First-principles data

Q: What does r2SCAN give for HfAuSn (space group F$\bar{4}$3m, cubic)?
A: The volume per atom is 22.5 Å3/atom.

Q: What does r2SCAN give for WAl5 (space group R32) (+3.6% uniaxial strain along [1-100], other dimensions held)?
A: The density of states within about 0.2 eV of the Fermi energy is 0.247 states/eV per atom, the energy relative to the unstrained structure is 13.11 meV per atom and the uniaxial stress σ (positive in tension) is 7.297 GPa.

Task: estimate the PET-OMat-S (machine-learned potential) result for CaO$_{2}$ (space group Cmcm, orthorhombic) (+1.5% biaxial strain in the (001) plane).
Answer: volume per atom 14.9 Å3/atom

Q: What does PBEsol give for Cd$_{3}$Zn$_{2}$S$_{4}$Se (space group R3m, rhombohedral) (-1.5% uniaxial strain along [11-20])?
A: The calculated minimum direct band gap is 0.620 eV.

Q: What does GFN1-xTB (tight binding) give for Al$_{3}$BP$_{3}$As (space group Pmm2, orthorhombic) (-1% biaxial strain in the (001) plane)?
A: The volume per atom is 18.7 Å3/atom.

Q: What does LDA give for CaMg$_{5}$As$_{4}$ (space group P$\bar{3}$m1, trigonal) (remark: doubtful)?
A: The orientationally averaged electronic relative permittivity ε$_{r}$,∞ is 9.962 and the polarization-averaged long-wavelength refractive index is 3.156.

Task: estimate the r2SCAN result for VNb5N6 (space group P-62m).
Answer: formation enthalpy -1.28 eV atom⁻¹

Q: What does HSE06 give for V$_{2}$Te (space group I4/mmm, tetragonal)?
A: The density of states within about 0.2 eV of the Fermi energy is 0.807 states/eV per atom and the average Fermi velocity is 3.741 10⁵ m/s.

Q: What does PET-OMat-S (machine-learned potential) give for Co$_{6}$ZnGaSn$_{4}$ (space group P6/mmm, hexagonal)?
A: The shear modulus (VRH average) is 37.02 GPa, the VRH-averaged elastic modulus E is 100.3 GPa, the elastic tensor component C$_{11}$ is 152.2 GPa, the elastic tensor component C$_{12}$ is 119.7 GPa, the elastic tensor component C$_{13}$ is 69.02 GPa and the elastic tensor component C$_{33}$ is 210.8 GPa.

Task: estimate the PBEsol result for GaAl$_{2}$N$_{3}$ (space group Imm2, orthorhombic) (at 3 GPa).
Answer: volume per atom 10.6 Å3/atom

Q: What does PET-OMAD-S (machine-learned potential) give for Al$_{2}$B$_{3}$P$_{5}$ (space group Imm2, orthorhombic)?
A: The average κ$_{L}$ at 300 K is 63.09 W/m-K and the average κ$_{L}$ at 300 K (isotopically pure) is 64.12 W/m-K.

Task: estimate the HSE06 result for Cs$_{2}$PtF$_{4}$Cl$_{2}$ (space group I4/mmm, tetragonal) (-2% uniaxial strain along [001]).
Answer: calculated minimum direct band gap 3.531 eV

Q: What does r2SCAN give for Cs$_{2}$SI$_{2}$Cl$_{2}$Br$_{2}$ (space group Fmmm, orthorhombic) (remark: doubtful: the cell and its end members may not have kept one structure)?
A: The E$_{mix}$ (ref. Cs$_{2}$SCl$_{4}$Br$_{2}$ and Cs$_{2}$SI$_{4}$Br$_{2}$, both I4/mmm) is -27.59 meV per atom.

Task: estimate the HSE06 result for Gd$_{3}$GaO (space group Pm$\bar{3}$m, cubic) (remark: not the ground state; without LO-TO splitting).
Answer: highest phonon wavenumber at q = 0 (without LO–TO splitting) 344 1/cm

Measurements on GaS (3R rhombohedral R-3m) find a highest zone-centre phonon of 362 cm⁻¹ (film, Raman).
Task: estimate the rVV10 result for GaS (space group R$\bar{3}$m, rhombohedral) (remark: without LO-TO splitting).
Answer: highest phonon wavenumber at q = 0 (without LO–TO splitting) 343 1/cm

Q: What does HSE06 give for AuIn2 (space group Fm-3m)?
A: The density of states within about 0.2 eV of the Fermi energy is 0.304 states/eV per atom and the average Fermi velocity is 13.86 10⁵ m/s.